Calculated properties

[DFT-PBEsol] SrBa4O5 [I4/m, #87]: E_form = -2.63 eV per atom
[DFT-HSE06] ZrFeCo4 [F-43m], -3.6% biaxial strain in the (001) plane, other dimensions held: magnetic moment per atom = 1.46 μ_B/atom
[DFT-PBEsol] Al2CoIr2MoTi2 [P-4m2, #115]: V/N = 13.8 Å³ per atom
[r2SCAN+rVV10] Sc6SeTe8 [P3m1, #156]: lattice constant a = 4.106 Å, lattice parameter c = 30.32 Å, volumetric mass density = 5.139 g/cm3, average nearest-neighbor distance = 2.849 Å, shortest Sc–neighbor distance in the first coordination shell = 2.648 Å, largest Sc–ligand distance in the first coordination shell = 3.047 Å
[rVV10] Ag2LaSbTe3S [Pm]: E_form = -0.60 eV per atom
[DFT-r2SCAN] ReCo2Ge [Fm-3m]: volumetric mass density = 12.35 g/cm3, average nearest-neighbor distance = 2.543 Å, lattice constant a = 5.874 Å, average Re-site bond length (8 nearest neighbors) = 2.543 Å
[MACE-MPA-0 (machine-learned potential)] Ni2Y2Si [Immm, #71]: compression modulus = 94 GPa
[r2SCANh] C18H10Cl2O2S2 [P-1, #2], P = 1 GPa: calculated band gap = 1.94 eV [observed: C18H10Cl2O2S2 (P-1) at ambient pressure: optical gap 2.08 eV (295 K, optical spectroscopy)]
[DFT-PBEsol] Bi2Cr2Ra [I4/mmm, #139], +2% (110) biaxial strain, out-of-plane dimension fixed: average nearest-neighbor distance = 2.990 Å, shortest Bi–neighbor distance in the first coordination shell = 2.794 Å, largest Bi–ligand distance in the first coordination shell = 2.794 Å
[DFT-HSE06] In2Pu [Fd-3m, #227]: V/N = 25.6 Å³ per atom
[PBEsol+DMFT] MnTiTe4 [P-3m1, #164], (0001) in-plane biaxial strain of +3%: maximum PM-phase persistent d-shell moment = 3.062 Bohr magnetons, max. instantaneous d moment = 3.298 Bohr magnetons
[TASK] AlGa3In4Sb8 [P-4m2, #115]: electron band mass = 0.04 m_e
[r2SCANh] Ga3AlAu4Zr4 [P-43m, #215], uniaxial ε_[001] = +3%, ε⊥ = 0: calculated lowest direct band-gap energy E_dir = 1.097 eV, median optical excitation energy = 3.067 eV
[DFT-HSE06] TiMnF6 [Fm-3m, #225], (111) in-plane biaxial strain of -1%: magnetic moment per atom = 0.62 μ_B/atom
[DFT-r2SCAN] Fe2ZnSe4 [C2/m, #12] (remark: doubtful: the cell isn't fully relaxed): V/N = 19.6 Å³ per atom
[HSE06+D3] C10H8N6 [P2_1, #4], P = 1 GPa: calculated band gap = 4.86 eV
[DFT-r2SCAN] CdK2Si [Cmcm, #63]: compression modulus = 18 GPa
[WC] RhPbRbF6 [F-43m, #216], P = 4 GPa: electron band mass = 0.73 m_e
[TM] MnSi [P2_13, #198], in the WSi lattice: near-Fermi-level density of states (DOS, window half-width ≈ 0.2 eV) = 0.421 states/eV per atom, spin polarisation near the Fermi level = -37.49 %, maximum atom-resolved spin moment = 2.326 Bohr magnetons [observed: unstrained MnSi (B20, P213): ordered moment 0.4 μB (for Mn, approximate, helical ordered state)]
[DFT-r2SCAN] Nb2Mo2CN2 [Imm2]: near-Fermi-level density of states (DOS, window half-width ≈ 0.2 eV) = 0.398 states/eV per atom
[SCAN+rVV10] NaBaTiBiO6 [F-43m]: V/N = 13.2 Å³ per atom
[HSE12s] La2YO4Cl [P4/mmm, #123]: electron band mass = 0.60 m_e
[HSE06@PBE] AuKCl4 [P2_1/c, #14]: calculated band gap = 2.75 eV
[DFT-r2SCAN] double perovskite Ba2MoNiO6 [Fm-3m] (remark: not the ground state): GH = 76.31 GPa, Young's modulus E in the Hill approximation = 194.7 GPa, stiffness matrix element C11 = 220.9 GPa, stiffness matrix element C12 = 106.6 GPa, stiffness matrix element C44 = 92.64 GPa, maximum atom-resolved spin moment = 1.677 Bohr magnetons [observed: ordered moment 2.04 μB (for Ni, neutron powder diffraction)]
[DFT-HSE06] Ni2La2O7 [Fd-3m, #227]: V/N = 11.9 Å³ per atom
[rev-vdW-DF2] CoZrSi [Pnma, #62]: near-Fermi-level density of states (DOS, window half-width ≈ 0.4 eV) = 0.710 states/eV per atom
[DFT-r2SCAN] VPb2ScO6 [P4/mmm, #123]: calculated band gap = 0.00 eV
[DFT-PBEsol] RuZrSi [P-62m, #189]: near-Fermi-level density of states (DOS, window half-width ≈ 0.2 eV) = 0.463 states/eV per atom
[DFT-HSE06] Sn4Rh3 [R-3m, #166]: calculated band gap = 0.00 eV
[BEEF-vdW] C5H3At2N [Fmm2]: electron band mass = 1.24 m_e
[DFT-PBEsol] Bi3Sc4Se [Cmmm, #65], P = 3 GPa: V/N = 23.6 Å³ per atom
[vdW-DF2] Al2B3N3As2 [R3m, #160]: E_form = -0.22 eV per atom